{"compound": "cesium rubidium potassium fluoride Cs2RbKF4", "space_group": "P2/m", "system": "same cell size and shape as Cs2RbTlF4", "method": "HSE06 hybrid DFT", "remark": "without LO-TO splitting", "highest Γ-point phonon frequency [1/cm]": 230}
{"compound": "Li1 N1 O4 Zn1", "space_group": "I-4", "method": "r2SCAN meta-GGA", "atomic volume [Å³ per atom]": 10.4}
{"compound": "As1 In6 P2 Sb3", "space_group": "P3m1", "method": "PET-OMat-S (machine-learned potential)", "atomic volume [Å³ per atom]": 31.9}
{"compound": "Ni-Sn-Pb compound Ni3Sn2Pb", "space_group": "R32", "method": "r2SCAN meta-GGA", "crystal density [g/cm³]": 9.784, "mean nearest-neighbor separation [Å]": 2.550, "a [Å]": 6.936, "unit-cell parameter c [Å]": 15.17, "average nearest-neighbor distance at the 8-coordinate Ni site [Å]": 2.609}
{"compound": "merenskyite (PdTe2)", "system": "+2% uniaxial deformation along [11-20], cell otherwise fixed", "method": "HSE06 hybrid DFT", "lowest zone-centre optic mode frequency (negative when imaginary) [1/cm]": 63.11}
{"compound": "Cd3 Hg3 Se5 Te1", "space_group": "P3m1", "system": "(10-10) biaxial strain, ε = -1.5%", "method": "Stillinger-Weber (force field)", "lowest zone-centre optic mode frequency (negative when imaginary) [1/cm]": 24.80}
{"compound": "Al2 Ga3 P3 Sb2", "space_group": "Imm2", "method": "r²SCAN+D3(BJ)", "lowest zone-centre optic mode frequency (negative when imaginary) [1/cm]": 54.07}
{"compound": "O8 Pb1 Si2 Sn1", "space_group": "C2/m", "method": "PET-OMAD-S (machine-learned potential)", "Hill-averaged shear modulus GH [GPa]": 105.6, "E_Hill [GPa]": 272.5, "Poisson's ratio (Voigt–Reuss–Hill average)": 0.291, "longitudinal wave velocity of the polycrystalline aggregate [km s⁻¹]": 7.249, "isotropic aggregate VS [km s⁻¹]": 3.938, "ΘD (elastic) [K]": 599.8}
{"compound": "rubidium lithium bismuth bromide RbLi2BiBr6", "space_group": "R-3", "method": "r2SCAN meta-GGA", "crystal density [g/cm³]": 3.705, "mean nearest-neighbor separation [Å]": 2.820, "a [Å]": 7.004, "unit-cell parameter c [Å]": 24.93, "mean Br–neighbor distance (3 nearest neighbors) [Å]": 2.812}
{"compound": "MnBi2O6", "space_group": "P-31m", "method": "GGA-PBEsol", "remark": "not the ground state", "calculated bandgap energy [eV]": 0.00}
{"compound": "C2 N2 Ti1 V3", "space_group": "I4/mmm", "system": "same cell size and shape as TiNb3C2N2", "method": "r2SCAN meta-GGA", "mean nearest-neighbor separation [Å]": 2.198, "average nearest-neighbor distance at the 6-coordinate V site [Å]": 2.203}
{"compound": "In3Ga4P6As", "space_group": "R3m", "system": "+1.5% biaxial strain in the (0001) plane", "method": "GGA-PBEsol", "lowest zone-centre optic mode frequency (negative when imaginary) [1/cm]": 34.51}
{"compound": "calcium lanthanum niobium oxide Ca2LaNbO6", "space_group": "R3", "system": "(0001) biaxial strain, ε = -1%", "method": "r²SCANh", "calculated bandgap energy [eV]": 5.08}
{"compound": "V-Al compound V5Al", "space_group": "P4/mmm", "method": "GGA-PBEsol", "E_f [eV/atom]": -0.10}
{"compound": "Mo2MnVPt4", "space_group": "Cmmm", "method": "AM05", "total magnetic moment per atom [Bohr magnetons per atom]": 0.30}
{"compound": "nickel aluminum silicide Ni2AlSi2", "space_group": "P-3m1", "method": "optB86b-vdW", "E_f [eV/atom]": -0.41}
{"compound": "zirconium palladium antimonide Zr6PdSb", "space_group": "Pm-3", "method": "MACE-MPA-0 (machine-learned potential)", "lowest zone-centre optic mode frequency (negative when imaginary) [1/cm]": 75.95}
{"compound": "Fe-Pt-Pd compound Fe2PtPd", "space_group": "Cmmm", "method": "PET-OMat-S (machine-learned potential)", "lowest zone-centre optic mode frequency (negative when imaginary) [1/cm]": 64.91}
{"compound": "strontium gallium hydride SrGaH5", "space_group": "F-43m", "method": "GGA-PBEsol", "lowest zone-centre optic mode frequency (negative when imaginary) [1/cm]": 107.9}
{"compound": "Ge1 O2", "space_group": "Ibam", "system": "at p = 6 GPa", "method": "rVV10", "remark": "doubtful: it relaxed to a cell whose proportions differ from the given one's by over 8%", "atomic volume [Å³ per atom]": 12.1, "measured": "Ge1 O2 (P42/mnm) at ambient pressure: volume 9.21 Å³/atom (diffraction)"}
{"compound": "Br4 Ca1 Ge1", "space_group": "C2/m", "method": "rVV10", "E_f [eV/atom]": -1.61}
{"compound": "Ru-Cu compound Ru2Cu", "space_group": "I4/mmm", "method": "r2SCAN meta-GGA", "ρab (phonon-limited, 300 K) [micro-ohm cm]": 6.051, "c-axis electron-phonon resistivity at 300 K [micro-ohm cm]": 11.60, "mean free path of electrons at 300 K [nm]": 10.71}
{"compound": "Pt-Al compound Pt5Al", "space_group": "P-62m", "method": "RPA@r²SCAN", "E_f [eV/atom]": -0.39}
{"compound": "indium gallium nitride In2GaN3", "space_group": "P-3m1", "system": "under uniaxial strain of -1.5% in the [0001] direction", "method": "DFT-LDA", "calculated minimum direct band gap [eV]": 1.059}
{"compound": "As2 B4 In1 P3", "space_group": "R3m", "system": "at p = 1.5 GPa", "method": "GGA-PBEsol", "lowest zone-centre optic mode frequency (negative when imaginary) [1/cm]": 26.04}
{"compound": "white tin (Sn)", "system": "under uniaxial strain of +0.5% in the [100] direction", "method": "MS-B86bl", "density of states within about 0.2 eV of the Fermi energy [states/eV per atom]": 0.467, "average vF [10⁵ m/s]": 12.97}
{"compound": "W-Rh compound WRh5", "space_group": "P-62m", "method": "GGA-PBEsol", "remark": "without LO-TO splitting", "highest Γ-point phonon frequency [1/cm]": 253}
{"compound": "cesium gallium selenide CsGaSe2", "space_group": "C2/c", "system": "at p = 0.5 GPa", "method": "r2SCAN meta-GGA", "total (electronic + ionic) dielectric constant": 7.8}
{"compound": "Mg6ZrTe8", "space_group": "Fm-3m", "method": "GGA-PBEsol", "atomic volume [Å³ per atom]": 27.2}
{"compound": "potassium rubidium sodium selenide KRbNa2Se2", "space_group": "P4mm", "method": "GGA-PBEsol", "atomic volume [Å³ per atom]": 29.5}
{"compound": "Ge1 K1 Sb1", "space_group": "P3m1", "method": "GGA-PBEsol", "Hill-averaged shear modulus GH [GPa]": 16.69, "E_Hill [GPa]": 41.97, "C11 [GPa]": 64.68, "C12 [GPa]": 16.93, "C13 [GPa]": 17.02, "C33 [GPa]": 36.81}
{"compound": "Ti4SnGeAs2Te4", "space_group": "I-42m", "method": "HSE06+D3(BJ)", "atomic volume [Å³ per atom]": 18.9}